Calculated properties

Compound & Space group & System & Functional & Remark & Result & lab value \\
\hline
Li2TaNbO6 & R3 & Mo substituting for Ta, 1 in 4 & GGA-PBEsol & - & calculated width of the largest electronic gap close to E$_F$ 2.537 eV; calculated HOMO-LUMO energy gap ΔE$_{HL}$ 0.000 eV & - \\
hafnium germanate & I4$_1$/a & vanadium atom occupying a Hf lattice site, site fraction 1/4 & HSEsol & doubtful & calculated width of the largest electronic gap close to E$_F$ 2.852 eV & - \\
AlScYLaO$_6$ & R3 & Ba atom occupying a La lattice site, site fraction 1/4 & GGA-PBE & - & calculated width of the largest electronic gap close to E$_F$ 4.460 eV; calculated HOMO-LUMO energy gap ΔE$_{HL}$ 0.000 eV & - \\
CaMg3H8 & Immm & - & HSEsol & - & calculated width of the largest electronic gap close to E$_F$ 3.669 eV; calculated HOMO-LUMO energy gap ΔE$_{HL}$ 3.669 eV & - \\
8H-SiC & P63mc & B substituting for C (site 3 of 4), 3.12% B & GFN1-xTB (tight binding) & - & calculated width of the largest electronic gap close to E$_F$ 1.595 eV; calculated HOMO-LUMO energy gap ΔE$_{HL}$ 0.000 eV & undoped SiC (8-layer polytype, P63mc): band gap = 2.8 eV (optical) \\
BeCd2Te3 & P3m1 & Bi substituting for Te (next to 3 Be and 1 Cd), 1 in 12 & PW91 & - & calculated width of the largest electronic gap close to E$_F$ 1.174 eV; calculated HOMO-LUMO energy gap ΔE$_{HL}$ 0.000 eV & - \\
SnSiO4 & I41/amd & neutral Si vacancy, 36-atom cell & GGA-PBE & - & calculated width of the largest electronic gap close to E$_F$ 1.292 eV; calculated HOMO-LUMO energy gap ΔE$_{HL}$ 0.166 eV & - \\
AlGaN$_2$ & P3m1 & Mg atom occupying an Al lattice site (site 2 of 2), site fraction 1/8 & revTPSS & doubtful: the moment doesn't fit the electron count, so bands are partly filled on this k-mesh & calculated width of the largest electronic gap close to E$_F$ 2.612 eV; calculated HOMO-LUMO energy gap ΔE$_{HL}$ 0.000 eV & - \\